| formula | space group | case | method | remark | volume [A^3/atom] | lab value |
|---|---|---|---|---|---|---|
| LaGdCo6B4 | P6/mmm | - | HISS | doubtful | 11.1 | - |
| hexagonal MnGa2Sn6 | P-62m, hexagonal | - | HSE06 hybrid DFT | not the ground state | 24.2 | - |
| tetragonal Nb2Ni4Al3Ge3 | I4/mmm, tetragonal | under 20 GPa | r2SCAN meta-GGA | - | 12.2 | - |
| tetragonal ordered Cd0.4Zn0.6Te | I-4m2, tetragonal | - | rVV10 | - | 32.4 | - |
| tetragonal Al2Se5 | I4/m, tetragonal | - | DFT (PBEsol) | - | 23.7 | - |
| orthorhombic Ge7C | Amm2, orthorhombic | under biaxial strain of -0.8% in the (001) plane | SOGGA | - | 19.4 | - |
| triclinic ordered ZnGe0.5Si0.5Sb1.5As0.5 | P1, triclinic | - | r2SCAN meta-GGA | - | 26.4 | - |
| pyrochlore Lu2V2O7 | Fd-3m | - | MACE-MPA-0 (machine-learned potential) | - | 11.3 | - |
| MoO2Cl2 | Cc | - | r2SCAN+rVV10 | - | 20.8 | - |
| orthorhombic ordered Cd0.5Zn0.5S | Pmn21, orthorhombic | - | r2SCAN meta-GGA | - | 22.3 | - |
| cubic BaSrMgIn | F-43m, cubic | - | r2SCAN meta-GGA | - | 37.2 | - |
| rhombohedral Y3N2 | R-3m, rhombohedral | - | r2SCAN+D3(BJ) | - | 18.3 | - |
| hexagonal NbSe2 | P63/mmc, hexagonal | - | HSE06 hybrid DFT | - | 25.7 | volume 21.44 Å³/atom (diffraction) |
| La2TaNbO8 | Cm | - | DFT (PBEsol) | - | 13.5 | - |
| tetragonal ReAg8 | I4/mmm, tetragonal | - | r2SCAN meta-GGA | - | 17.2 | - |
| hexagonal MgSc2B6 | P6/mmm, hexagonal | - | DFT-LDA | - | 9.4 | - |